First-principles data

[RPA@r2SCAN] MgNbPt2 (P4/mmm): formation energy = -0.77 eV/atom
[HSE06] RbKCsTiOF5 (Imm2): density = 3.220 g cm⁻³, mean nearest-neighbour distance = 2.178 Å, a = 5.998 Å, b = 7.396 Å, c lattice constant = 9.678 Å, average distance from the Cs site to its 6 nearest neighbors = 2.890 Å
[N12] CdZnSSe (P-4m2), with the lattice vectors of MgZnSSe: wavenumber of the lowest-lying optical phonon at the Brillouin zone centre (negative if imaginary) = 27.90 cm^-1, mean high-frequency relative permittivity = 6.277, n∞ (orientational average) = 2.506
[r2SCAN] CdZn3Te4 (R3m): volume = 30.2 Å^3/atom
[rSCAN] Mo2Sn3Pb (Fmm2): density of electronic states g(E) within roughly 0.2 eV on either side of the Fermi level = 0.452 states/eV per atom
[PBEsol+SOC] CaRuO4 (I41/a), ε_biax = +1% in the (001) plane: max. atomic spin moment ms = 0.967 μB, largest absolute orbital contribution to an atom's magnetic moment = 0.052 μB
[r2SCANh] HfSSe (P3m1): computed minimum direct band gap = 1.930 eV
[r2SCAN+rVV10] MoCo (Pmma): volume = 12.5 Å^3/atom
[MACE-MPA-0 (machine-learned potential)] Ti3Cu4 (I4/mmm), -0.5% axial strain in the [001] direction: volume = 14.0 Å^3/atom; vs experiment: unstrained Ti3Cu4 (I4/mmm): volume 13.86 Å³/atom (diffraction)
[LDA] TaNbAu8 (Cmmm): formation energy = -0.10 eV/atom
[r2SCAN] Ba4Ca4Ga3Sn (P1): formation energy = -0.38 eV/atom
[PBEsol] HgS (Fm-3m), with the lattice vectors of PbS: density of electronic states g(E) within roughly 0.2 eV on either side of the Fermi level = 0.628 states/eV per atom, average Fermi velocity = 4.409 10⁵ m/s
[r2SCAN+D3(BJ)] Zr2C (P-31m): density of electronic states g(E) within roughly 0.2 eV on either side of the Fermi level = 0.942 states/eV per atom
[HSE06] MgBiO3 (R-3): wavenumber of the lowest-lying optical phonon at the Brillouin zone centre (negative if imaginary) = 99.08 cm^-1
[revM06] In4PAs3 (P-4m2): computed VBM–CBM gap = 1.83 eV
[PET-OMAD-S (machine-learned potential)] LiGaSTe (I212121): wavenumber of the lowest-lying optical phonon at the Brillouin zone centre (negative if imaginary) = 67.88 cm^-1
[N12] BaSrAg2P2 (P-3m1): formation energy = -0.64 eV/atom
[PBEsol] MgGa2Se2Te2 (C2): transverse elastic wave velocity in the polycrystal = 1.884 km s⁻¹, θD from elastic constants = 205.2 K
[r2SCAN+SOC] Ag2ZnI4 (I-4): computed VBM–CBM gap = 2.28 eV
[r2SCAN] Co9NiIr2 (P-62m): density = 11.77 g cm⁻³, mean nearest-neighbour distance = 2.472 Å, a = 4.404 Å, c lattice constant = 8.177 Å, average nearest-neighbor distance around Ni (CN = 12) = 2.556 Å, average nearest-neighbor distance around Ir (CN = 12) = 2.564 Å
[HSE06] Ru2PdAl3 (Cmmm): computed VBM–CBM gap = 0.00 eV
[PBEsol] CuNbO3 (C2/m), (100)-plane biaxial strain: +3%, cell clamped out of plane (remark: doubtful): static dielectric constant κ = 18.5
[PET-OMAD-S (machine-learned potential)] In6P3AsSb2 (P3m1): bulk elastic modulus = 52 GPa
[PBEsol] Os3RuSe8 (R-3): bulk elastic modulus = 176 GPa
[HSE06] Nb4Au3 (P6/mmm): density of electronic states g(E) within roughly 0.4 eV on either side of the Fermi level = 0.774 states/eV per atom
[HSE06] CuAlSiSe4 (I-4): density = 4.492 g cm⁻³, mean nearest-neighbour distance = 2.332 Å, a = 5.512 Å, c lattice constant = 10.58 Å, average distance from the Cu site to its 4 nearest neighbors = 2.464 Å; vs experiment: CuAlSiSe4 (tetragonal): density 4.23 g/cm³
[MACE-MPA-0 (machine-learned potential)] Ta2Ru6AlZn3 (I4mm): formation energy = -0.31 eV/atom
[PBEsol] Ni2CuAl (Pmmm): bulk elastic modulus = 186 GPa
[PET-OMAD-S (machine-learned potential)] LuSi2TaO8 (I-4): volume = 9.7 Å^3/atom
[PBEsol+D3(BJ)] KNa2TlBrCl3 (Pm) (remark: doubtful: it includes the strain energy of another functional's geometry): formation energy = -1.69 eV/atom
[PBEsol] SrCO3 (C2/m), with the lattice vectors of BaCO3: computed VBM–CBM gap = 3.78 eV
[r2SCAN] WH (P63/mmc), ε_biax = -4.5% in the (0001) plane (remark: without LO-TO splitting): ω_max(Γ) = 1135 cm^-1